{"compound": "PAsO4", "space_group": "Pnma", "system": "-2.4% equibiaxial strain in (001), other strain components zero", "method": "r2SCAN+rVV10", "lowest zone-centre optic mode frequency (negative when imaginary) [1/cm]": 58.45}
{"compound": "SnSiC2", "space_group": "R3m", "method": "optB88-vdW", "lowest zone-centre optic mode frequency (negative when imaginary) [1/cm]": 170.8}
{"compound": "Sn2STe", "system": "atomically thin sheet, biaxial strain ε∥ = +2%", "method": "PBE", "lowest zone-centre optic mode frequency (negative when imaginary) [1/cm]": -106.2}
{"compound": "Ga7P6As", "space_group": "R3m", "method": "GFN1-xTB (tight binding)", "lowest zone-centre optic mode frequency (negative when imaginary) [1/cm]": 36.90}
{"compound": "Th3Ge2", "space_group": "P4/mbm", "method": "r2SCAN", "lowest zone-centre optic mode frequency (negative when imaginary) [1/cm]": 64.12}
{"compound": "HfSiO4", "space_group": "P2", "measured": "HfSiO4 (phase not stated): electronic permittivity = 3.8", "method": "r2SCAN", "lowest zone-centre optic mode frequency (negative when imaginary) [1/cm]": 47.92, "ε∞ (isotropic average)": 2.793, "direction-averaged n(0)": 1.671}
{"compound": "SrPtSb", "space_group": "P-6m2", "system": "+0.75% biaxial strain in the (0001) plane", "method": "PET-OMat-S (machine-learned potential)", "lowest zone-centre optic mode frequency (negative when imaginary) [1/cm]": 48.01}
{"compound": "GaAl2N3", "space_group": "P3m1", "system": "+1% equibiaxial strain in (11-20)", "measured": "GaAl2N3 (alloy, P63mc): refractive index = 2.174 (film, in the basal plane, prism coupling at 632.8 nm)", "method": "PBEsol", "lowest zone-centre optic mode frequency (negative when imaginary) [1/cm]": 144.2, "ε∞ (isotropic average)": 5.031, "direction-averaged n(0)": 2.243}